Calculated properties

MoSiC₂ (Ima2) | DFT-PBE | bulk modulus 211 GPa
monoclinic zirconium dioxide (P2₁/c) | DFT-PBEsol | bulk modulus 182 GPa [experiment: bulk modulus = 187 GPa (single crystal, average of single-crystal elastic constants from Brillouin scattering)]
Zn₃SeTe₂ (I-4m2) | Stillinger-Weber (force field) | bulk modulus 67 GPa
ordered Sn₀.₅Si₄.₅C (Cm) | PET-OMat-S (machine-learned potential) | bulk modulus 99 GPa
Mg2GeZnO4 (P4/mmm) | MACE-MPA-0 (machine-learned potential) | bulk modulus 136 GPa
NaAs₂ (Fd-3m) | DFT (r2SCAN) | bulk modulus 54 GPa
CuCNSe (R3m) | DFT-PBEsol | bulk modulus 48 GPa
MgInAlO₄ (R3m) | DFT-PBE | bulk modulus 157 GPa
ordered Ta₀.₂₅Nb₀.₇₅As₀.₂₅P₀.₇₅ (Pmm2) | MACE-MPA-0 (machine-learned potential) | bulk modulus 203 GPa
molybdenum (Mo) | DFT-PBEsol | bulk modulus 281 GPa [experiment: bulk modulus = 261.2 GPa]
Nb₂TiN₃ (I4/mmm) | SevenNet-0 (machine-learned potential) | bulk modulus 282 GPa
SnSi₅ (I-4m2) | PET-MAD-S 1.6 (machine-learned potential) | bulk modulus 77 GPa
V2Mo2Ge3Si5 (Amm2) | MACE-MPA-0 (machine-learned potential) | bulk modulus 193 GPa
Hf₂ZrSnS₈ (I-42m) | MACE-MPA-0+D3(BJ) (machine-learned potential) (remark: doubtful: the cell is unstable against strain in DFT) | bulk modulus 105 GPa
Ta₄Co₇Ag (C2/m) | EAM (force field) | bulk modulus 184 GPa
MgAg₄Sn (F-43m) | SevenNet-0 (machine-learned potential) | bulk modulus 72 GPa
ScCa₂TaO₆ (Pmm2) | MACE-MPA-0 (machine-learned potential) | bulk modulus 103 GPa
TiTaC₂ (P4/mmm) | DFT-PBEsol | bulk modulus 309 GPa
Au₇Cu (C2/m) | MACE-MPA-0 (machine-learned potential) | bulk modulus 134 GPa
ScCd₂ (I4₁/amd) | PET-OMat-S (machine-learned potential) | bulk modulus 58 GPa
stannic oxide (SnO₂) (Fd-3m) | rigid-ion Morse (force field) | bulk modulus 76 GPa [experiment: SnO2 (rutile, P42/mnm): bulk modulus = 211.73 GPa (298 K, isothermal, Hill average from single-crystal constants, ultrasonic pulse)]
Li₂PdAu (Fm-3m) | DFT (LDA) | bulk modulus 93 GPa
TiNbVSi₆ (P2) | SevenNet-l3i5 (machine-learned potential) | bulk modulus 169 GPa
In3BP2As2 (Pmm2) | DFT (LDA) | bulk modulus 74 GPa